First-principles data

PBE predicts that the gallium scandium oxide GaScO₃ (space group R3c) (+1.6% uniaxial strain along [11-20], other dimensions held) has a strain energy of 2.357 meV atom⁻¹ and a longitudinal stress in uniaxial tension (+) or compression (−) of 4.675 GPa.
PBEsol gives the cesium rubidium oxide Cs₃Rb₅O₄ (space group Cm) (Cm order with 42% unlike pairs) a heat of formation of -1.02 eV per atom.
PET-MAD-S 1.6 (machine-learned potential) predicts that zincblende ZnS (space group F4̄3m) (+2.25% shear strain between [001] and [110]) (remark: without LO-TO splitting) has a highest-frequency Γ mode without LO–TO splitting of 280 cm⁻¹. Experiment gives unstrained ZnS (F-43m) a highest zone-centre phonon of 277.5 cm⁻¹ (16 K, Raman scattering).
PET-OMAD-S (machine-learned potential) gives zincblende GaSb an average volume per atom of 28.5 Å3/atom.
LDA (VWN) gives the yttrium nickel boride YNi₄B (space group P6/mmm) a theoretical E_gap of 0.00 eV. When it is measured, the band gap is 0 eV (a metal, no gap).
MACE-MPA-0 (machine-learned potential) gives Al₅SbAs₄ (space group R3m) an incompressibility of 75 GPa.
PET-OMat-S (machine-learned potential) gives Zn₅STe₄ (space group R3m) a G_Hill of 21.40 GPa, a Young's modulus (Voigt–Reuss–Hill average) of 55.34 GPa, an elastic stiffness constant C11 of 76.93 GPa, an elastic stiffness constant C12 of 31.26 GPa, an elastic stiffness constant C13 of 23.81 GPa and an elastic stiffness constant C33 of 89.57 GPa.
LDA predicts that the rubidium lithium niobium oxide RbLiNb₂O₆ (space group R3) (remark: doubtful: this method may have relaxed the cell to another structure than the given one) has a heat of formation of -2.88 eV per atom.